{"compound": "Li3Ni2SbO6", "space_group": "C2/m", "method": "r2SCAN+U and HSE06", "high-frequency dielectric constant": 3.63, "phonon contribution to the static permittivity": 11.0, "refractive index": 1.91, "birefringence magnitude": 0.191, "sub-bandgap reflectance": 0.097, "clamped-ion polarisability [Å³ per formula unit]": 12.5}
{"compound": "SrAs", "space_group": "P6̄2m", "method": "HSE", "high-frequency dielectric constant": 7.17, "refractive index": 2.68, "birefringence magnitude": 0.679, "sub-bandgap reflectance": 0.208, "clamped-ion polarisability [Å³ per formula unit]": 9.81}
{"compound": "NbCrCa₂O₆", "space_group": "P2₁/c", "method": "r2SCAN+U and HSE06", "high-frequency dielectric constant": 4.63, "phonon contribution to the static permittivity": 17.6, "refractive index": 2.15, "birefringence magnitude": 0.016, "sub-bandgap reflectance": 0.134, "clamped-ion polarisability [Å³ per formula unit]": 15.0}
{"compound": "Li₂SiO₃", "space_group": "Cmc2₁", "measured": "refractive index = 1.604 (greatest principal value)", "method": "r²SCAN", "high-frequency dielectric constant": 2.56, "phonon contribution to the static permittivity": 3.49, "refractive index": 1.60, "birefringence magnitude": 0.023, "sub-bandgap reflectance": 0.053, "clamped-ion polarisability [Å³ per formula unit]": 4.78}
{"compound": "CaFe2O4-type Al₂MgO₄", "measured": "Al2MgO4 (Fd-3m): electronic permittivity = 2.96 (square of refractive index), refractive index = 1.712 (powder, at 589 nm, grain immersion in white light)", "method": "r²SCAN", "high-frequency dielectric constant": 3.09, "phonon contribution to the static permittivity": 11.8, "refractive index": 1.76, "birefringence magnitude": 0.010, "sub-bandgap reflectance": 0.076, "clamped-ion polarisability [Å³ per formula unit]": 5.87}
{"compound": "Mn2Zr3Se8", "space_group": "C2/m", "method": "r2SCAN+rVV10 and PBEsol+U", "high-frequency dielectric constant": 12.1, "phonon contribution to the static permittivity": 24.1, "refractive index": 3.48, "birefringence magnitude": 0.446, "sub-bandgap reflectance": 0.306, "clamped-ion polarisability [Å³ per formula unit]": 59.4}
{"compound": "Cd5Se4S", "space_group": "P3m1", "method": "HSE", "high-frequency dielectric constant": 5.80, "refractive index": 2.41, "birefringence magnitude": 0.010, "sub-bandgap reflectance": 0.171, "clamped-ion polarisability [Å³ per formula unit]": 40.7}
{"compound": "MgCaLiSiN₃", "space_group": "C2/m", "method": "r²SCAN", "high-frequency dielectric constant": 4.43, "phonon contribution to the static permittivity": 9.11, "refractive index": 2.11, "birefringence magnitude": 0.065, "sub-bandgap reflectance": 0.127, "clamped-ion polarisability [Å³ per formula unit]": 10.3}